Computed values

With GGA-PBE, we obtain for Mg5ZnO6 (No. 157) a volume of 12.2 Å³ per atom.

Calculations on V9Zr (P-6m2) with PW91 yield a density of states within about 0.2 eV of the Fermi level of 1.772 states/eV per atom.

Calculations on cubic diamond (carbon) with r²SCAN yield a volume of 5.6 Å³ per atom. In the lab, it shows a volume of 5.67 Å³/atom (323 K, diffraction).

With mBJ, we obtain for GaAlO3 (No. 148) (ε_biax = -1.6% in the (0001) plane) a calculated smallest direct gap of 6.079 eV. Experiment gives GaAlO3 (alloy, R-3c) a band gap of 6.45 eV (film, XPS energy-loss onset).

With rigid-ion Morse (force field), we obtain for CaSrTi2O6 (No. 25) (+0.75% uniaxial deformation along [100]) (remark: doubtful) an energy relative to the unstrained cell of 0.387 meV/atom and a uniaxial stress, positive in tension of 1.390 GPa.

With GFN1-xTB (tight binding), we obtain for Ge9Si (R3m) a bulk modulus of 69 GPa.

With WC+SOC, we obtain for wurtzite cadmium telluride a calculated band gap of 0.21 eV. When CdTe (P63mc) is measured, the band gap is 1.47 eV (film, UV-Vis absorption).

Calculations on Be3CoO4 (No. 38) with r²SCAN+rVV10 (remark: not the ground state; doubtful: it includes the strain energy of another functional's geometry) yield a formation energy of -2.41 eV per atom.

With BLYP, we obtain for GaAl (No. 164) a density of states within about 0.2 eV of the Fermi level of 0.403 states/eV per atom.

With GGA-PBE, we obtain for MnFePd6 (No. 123) a net magnetic moment of 1.11 μB per atom.

With GGA-PBE, we obtain for CaMgZr2P4 (No. 123) a volume of 19.7 Å³ per atom.

Calculations on hexagonal diamond tin (No. 194) with GGA-PBE (remark: doubtful) yield a density of states within about 0.2 eV of the Fermi level of 0.038 states/eV per atom.

Calculations on In3Ga2P4As (No. 160) (P = 8 GPa) with GGA-PBEsol yield a hole mass (harmonic mean over directions) of 0.172 m_e.

Calculations on WMoO6 (Pmm2) (at 5 GPa) with PET-MAD-S 1.6 (machine-learned potential) yield a volume of 13.5 Å³ per atom.

Calculations on HfZrTiN3 (No. 156) with r²SCAN yield a formation energy of -1.96 eV per atom.

Calculations on SnWS3Se (No. 156) (+2% equibiaxial strain in (0001), other strain components zero) with r²SCAN+D3(BJ) yield a mean distance to the nearest neighbour of 2.541 Å, a shortest distance from Sn to its first shell of neighbours of 2.569 Å and a longest distance from Sn to its first shell of neighbours of 2.575 Å.